Calculated properties

Sc3AgN (No. 74) / r2SCAN / number of electrons in occupied 3d states per Sc atom: 1.8 / EF-referenced center of mass of the occupied Sc 3d partial DOS: -1.83 eV / number of electrons in occupied 4d states per Ag atom: 9.7 / EF-referenced center of mass of the occupied Ag 4d partial DOS: -5.11 eV / number of electrons in occupied 2p states per N atom: 4.3 / EF-referenced center of mass of the occupied N 2p partial DOS: -4.03 eV
LiCr2P3O10 (No. 11) / r²SCAN+U / mean atoms-in-molecules (AIM) basin volume for Li: 3.5 Å^3 / mean atoms-in-molecules (AIM) basin volume for Cr: 10.9 Å^3 / mean atoms-in-molecules (AIM) basin volume for P: 2.8 Å^3 / mean atoms-in-molecules (AIM) basin volume for O: 14.9 Å^3
Na4LiNi5O10 (No. 12) / r²SCAN+U / me*[010]: 1.4 m_e / electron m* (∥ c): 3.2 m_e
TbMn2O5 (No. 55) / HSE06 (remark: 4f levels left out) / computed energy gap: 3.1 eV; vs experiment: band gap = 1.4 eV (orthorhombic RMn2O5 type, optical spectroscopy)
SrGaSnH (No. 156) / r2SCAN / effective mass of electrons: 0.24 m_e
DyNi2B2 (No. 15) / r2SCAN / stiffness coefficient c46: -19.1 GPa
Sr2PtCl8 (No. 12) / r²SCAN+rVV10 shifted to the HSE06 gap / nb(589 nm): 1.90 / refractive index at 589 nm in a direction 8° from the a axis: 1.91 / n (λ = 589 nm, E nearly ⊥ ab): 1.96
NiAlIrO6 (No. 163), 193Ir Mössbauer spectrum / r2SCAN / Ir isomer shift δ (vs. Ir metal): 1.20 mm/s